Computed values

Task: estimate the DFT-PBEsol result for BaCu2S2 in I4/mmm (+2% uniaxial strain along [100], other dimensions held).
Answer: mean distance to the nearest neighbour 2.540 Å, shortest distance from S to its first shell of neighbours 2.364 Å and longest distance from S to its first shell of neighbours 2.385 Å

Task: estimate the DFT (LDA) result for half-Heusler LiAuSb (uniaxial ε_[110] = +3%, ε⊥ = 0).
Answer: mean distance to the nearest neighbour 2.733 Å, shortest distance from Sb to its first shell of neighbours 2.731 Å and longest distance from Sb to its first shell of neighbours 2.749 Å

Task: estimate the DFT-PBE result for SmPd2Ga2 in I4/mmm (-2.4% uniaxial strain along [100], other dimensions held).
Answer: mean distance to the nearest neighbour 2.667 Å, shortest distance from Pd to its first shell of neighbours 2.523 Å and longest distance from Pd to its first shell of neighbours 2.536 Å

Q: What does DFT-PBEsol give for GeSiO4 in P21 (uniaxial ε_[001] = +1.6%, ε⊥ = 0) (remark: doubtful)?
A: The mean distance to the nearest neighbour is 1.665 Å.

Task: estimate the rev-vdW-DF2 result for WMo3Te8 in Imm2 (+1.5% shear deformation between [001] and [010]).
Answer: mean distance to the nearest neighbour 2.731 Å, shortest distance from Te to its first shell of neighbours 2.729 Å and longest distance from Te to its first shell of neighbours 2.737 Å

Q: What does DFT-PBEsol give for TiTa2 in Fd-3m (same cell size and shape as HfTa2)?
A: The mean distance to the nearest neighbour is 2.896 Å and the mean distance from the Ti site to its 16 nearest neighbours is 3.247 Å.

Q: What does DFT-PBE give for Ag3Cu3Sn2 in Pmm2 (+0.75% shear deformation between [010] and [100])?
A: The mean distance to the nearest neighbour is 2.794 Å, the shortest distance from Cu to its first shell of neighbours is 2.716 Å and the longest distance from Cu to its first shell of neighbours is 3.221 Å.

Q: What does DFT-PBEsol give for marcasite-type ruthenium diphosphide ((100) biaxial strain, ε∥ = +3%, ε⊥ = 0)?
A: The mean distance to the nearest neighbour is 2.316 Å, the shortest distance from Ru to its first shell of neighbours is 2.394 Å and the longest distance from Ru to its first shell of neighbours is 2.395 Å.

Q: What does DFT-PBEsol give for ilmenite-type zinc tin trioxide ((0001) biaxial strain, ε∥ = +3%, ε⊥ = 0)?
A: The mean distance to the nearest neighbour is 2.070 Å, the shortest distance from Zn to its first shell of neighbours is 2.065 Å and the longest distance from Zn to its first shell of neighbours is 2.386 Å.

Task: estimate the DFT-PBEsol result for Y2Al5GaN8 in P4/mmm (same cell size and shape as Y2Sc5GaN8).
Answer: mean distance to the nearest neighbour 2.185 Å and mean distance from the Al site to its 6 nearest neighbours 2.269 Å

Task: estimate the rVV10 result for TiMoTe4 in P-6m2 ((0001) biaxial strain, ε∥ = +2.4%, ε⊥ = 0).
Answer: mean distance to the nearest neighbour 2.819 Å, shortest distance from Te to its first shell of neighbours 2.811 Å and longest distance from Te to its first shell of neighbours 2.827 Å

Q: What does DFT (LDA) give for scandium orthotantalate (ScTaO4) in P-4m2 (under 8 GPa pressure) (remark: doubtful)?
A: The mean distance to the nearest neighbour is 2.002 Å.

Task: estimate the DFT-r2SCAN result for V5B2Si T2 phase (uniaxial ε_[100] = +2.4%, ε⊥ = 0).
Answer: mean distance to the nearest neighbour 2.184 Å, shortest distance from Si to its first shell of neighbours 2.469 Å and longest distance from Si to its first shell of neighbours 2.677 Å

Task: estimate the DFT-PBEsol result for In2Ga3YN6 in P3m1 ((0001) biaxial strain, ε∥ = +1.5%, ε⊥ = 0).
Answer: mean distance to the nearest neighbour 2.020 Å, shortest distance from Y to its first shell of neighbours 2.161 Å and longest distance from Y to its first shell of neighbours 2.305 Å

Task: estimate the DFT (LDA) result for an atomically thin sheet of Zr4S4Te3Se.
Answer: mean distance to the nearest neighbour 2.611 Å, height between the outermost atoms 3.248 Å, lattice constant a 7.395 Å and mean distance from the Zr site to its 6 nearest neighbours 2.667 Å

Task: estimate the DFT (LDA) result for alpha-PbO2-type tin(IV) oxide (remark: doubtful).
Answer: mean distance to the nearest neighbour 2.026 Å and lattice constant c 5.216 Å
Experiment gives it a = 4.714, b = 5.727, c = 5.214 Å (powder, X-ray diffraction, on the paper's own axes).

Task: estimate the DFT-PBE result for an atomically thin sheet of NbMo2S3Se3 (+1% in-plane biaxial strain).
Answer: mean distance to the nearest neighbour 2.468 Å, height between the outermost atoms 3.468 Å, shortest distance from S to its first shell of neighbours 2.403 Å and longest distance from S to its first shell of neighbours 2.475 Å

Task: estimate the DFT-PBEsol result for ReSb4 in P-1 ((100) biaxial strain, ε∥ = +1%, ε⊥ = 0).
Answer: mean distance to the nearest neighbour 2.659 Å, shortest distance from Re to its first shell of neighbours 2.638 Å and longest distance from Re to its first shell of neighbours 2.741 Å

Task: estimate the PBE+D3(BJ) result for 1T-hafnium(IV) sulfide (+3.38% shear deformation between [1-100] and [0001]).
Answer: mean distance to the nearest neighbour 2.535 Å, shortest distance from S to its first shell of neighbours 2.535 Å and longest distance from S to its first shell of neighbours 2.537 Å

Q: What does rev-vdW-DF2 give for PdSeS in P21/c (+1% biaxial strain in the (001) plane, other dimensions held)?
A: The mean distance to the nearest neighbour is 2.307 Å, the shortest distance from Pd to its first shell of neighbours is 2.383 Å and the longest distance from Pd to its first shell of neighbours is 2.465 Å.

Task: estimate the DFT-r2SCAN result for Sn2SeTe in Cm (same cell size and shape as Ge2SeTe).
Answer: mean distance to the nearest neighbour 2.884 Å and mean distance from the Sn site to its 6 nearest neighbours 2.976 Å

Q: What does DFT-PBE give for TiBiFe2O6 in R3 (+3.38% shear deformation between [11-20] and [0001]) (remark: not the ground state)?
A: The mean distance to the nearest neighbour is 1.987 Å, the shortest distance from Fe to its first shell of neighbours is 1.961 Å and the longest distance from Fe to its first shell of neighbours is 2.293 Å.

Q: What does DFT-PBE give for GaAl2AsSb2 in P3m1 ((0001) biaxial strain, ε∥ = -2.25%, ε⊥ = 0)?
A: The mean distance to the nearest neighbour is 2.551 Å, the shortest distance from As to its first shell of neighbours is 2.474 Å and the longest distance from As to its first shell of neighbours is 2.531 Å.

Q: What does DFT-PBE give for HfZrN2 in P-6m2 (uniaxial ε_[1-100] = +1%, ε⊥ = 0)?
A: The mean distance to the nearest neighbour is 2.283 Å, the shortest distance from N to its first shell of neighbours is 2.277 Å and the longest distance from N to its first shell of neighbours is 2.314 Å.

Task: estimate the DFT-PBE result for PdNiZnAg in Cm (same cell size and shape as PdNiAuAg).
Answer: mean distance to the nearest neighbour 2.712 Å and mean distance from the Zn site to its 12 nearest neighbours 2.811 Å

Q: What does r2SCAN+rVV10 give for Ge2SSe in Pm ((001) biaxial strain, ε∥ = +3%, ε⊥ = 0)?
A: The mean distance to the nearest neighbour is 2.472 Å, the shortest distance from S to its first shell of neighbours is 2.416 Å and the longest distance from S to its first shell of neighbours is 2.485 Å.

Task: estimate the DFT-r2SCAN result for TaVO5 in Cmmm (same cell size and shape as TaNbO5).
Answer: mean distance to the nearest neighbour 1.887 Å and mean distance from the V site to its 5 nearest neighbours 1.887 Å

Q: What does DFT-PBEsol give for Rb4TiPtBr12 in P-3m1 ((0001) biaxial strain, ε∥ = +1.6%, ε⊥ = 0)?
A: The mean distance to the nearest neighbour is 2.725 Å, the shortest distance from Br to its first shell of neighbours is 2.475 Å and the longest distance from Br to its first shell of neighbours is 2.506 Å.

Task: estimate the DFT-PBE result for LaGdV2O8 in I-4m2 (same cell size and shape as GdErV2O8).
Answer: mean distance to the nearest neighbour 1.812 Å and mean distance from the La site to its 8 nearest neighbours 2.437 Å

Task: estimate the DFT-PBE result for MgCdZnTe3 in P3m1 ((0001) biaxial strain, ε∥ = +1%, ε⊥ = 0).
Answer: mean distance to the nearest neighbour 2.775 Å, shortest distance from Mg to its first shell of neighbours 2.816 Å and longest distance from Mg to its first shell of neighbours 2.827 Å

Q: What does rVV10 give for Mn2AsBr in P3m1 (same cell size and shape as Mn2PBr)?
A: The mean distance to the nearest neighbour is 2.480 Å and the mean distance from the As site to its 4 nearest neighbours is 2.452 Å.

Task: estimate the DFT-PBEsol result for GaScO3 in R-3 (on the lattice of GaAlO3).
Answer: mean distance to the nearest neighbour 1.871 Å and mean distance from the Sc site to its 6 nearest neighbours 2.017 Å